DFT results

Y4PdZn3 (space group P4/mmm) | DFT-r2SCAN | volume 22.3 Å³/atom
Ca2 In3 Pt2 (space group C2/m) | DFT-r2SCAN | volume 22.7 Å³/atom
C12H14O4S (space group P21) | r2SCAN+rVV10 | volume 9.3 Å³/atom
Cr4RuIr3 (space group I4/mmm) | DFT-r2SCAN | volume 13.6 Å³/atom
Ca2 Cs2 Np1 O6 (space group C2/m) | r2SCAN+U | volume 19.6 Å³/atom
Nb1 Se2 (space group R-3m) | r2SCAN+rVV10 | volume 22.6 Å³/atom [experiment: Nb1 Se2 (P-6m2): volume 22.24 Å³/atom (diffraction)]
Ba10 S6 Sn5 Te14 (space group Pm) | r2SCAN+rVV10 | volume 37.2 Å³/atom
Sr2FeO3S (space group P4/nmm) | DFT-r2SCAN | volume 15.2 Å³/atom
Cl5 In1 K1 Pu1 (space group P-1) | r2SCAN+rVV10 | volume 31.0 Å³/atom
Cl6 Cs3 Sn1 (space group P21/c) | r2SCAN+rVV10 | volume 36.6 Å³/atom
Ba4 Li1 Mo2 N7 (space group P2/c) | DFT-r2SCAN | volume 18.4 Å³/atom [experiment: volume 18.27 Å³/atom (diffraction)]
Al2 La2 Y1 (space group Immm) | DFT-r2SCAN | volume 28.5 Å³/atom